Within HSEsol, KMnBiCl6 [P312] (spins alternating (10-11) planes) is found to have a theoretical band gap of 4.63 eV.
Within HSE, lead metastannate (PbSnO₃) [I4/mcm] ((001) biaxial strain, ε = +0.75%) is found to have a theoretical band gap of 2.96 eV. As measured, unstrained PbSnO3 (Fd-3m) has a band gap of 2.8 eV (powder, UV-vis diffuse reflectance).
Sc₅In₃ [Cmmm] was studied in GGA-PBEsol, where its theoretical band gap equals 0.00 eV.
Within HSEsol+SOC, Sr₂Ga₂Bi [Cmmm] is found to have a theoretical band gap of 0.00 eV.
Within TASK, ordered Rb₀.₅K₀.₅CO [Cmcm] (under uniaxial strain of +1.5% in the [010] direction) is found to have a theoretical band gap of 4.94 eV.
BaSrZr2O6 [Amm2] (-1% biaxial strain in the (100) plane) was studied in HSE06@PBE, where its theoretical band gap equals 5.12 eV.
Within HSE12s, TaCo₃B₂ [P6/mmm] is found to have a theoretical band gap of 0.00 eV.
Within vdW-DF-cx, LaBiS [P4/nmm] ((001) biaxial strain, ε = -2.4%) is found to have a theoretical band gap of 0.00 eV.
TiNb3Co8 [P3m1] was studied in r²SCAN (remark: doubtful), where its theoretical band gap equals 0.00 eV.
Within HSEsol, Ba₂CoZnO₂S₂ [P3m1] ((0001) biaxial strain, ε = +2.4%) is found to have a theoretical band gap of 2.72 eV.
Within HSE06+D3, C9H11NO3 [P1] is found to have a theoretical band gap of 4.68 eV.
ordered CuIn₀.₂₅Ga₀.₂₅Al₀.₅S₂ [Amm2] (uniaxial strain ∥ [100]: +2%, transverse dimensions constant) was studied in HSE, where its theoretical band gap equals 1.84 eV.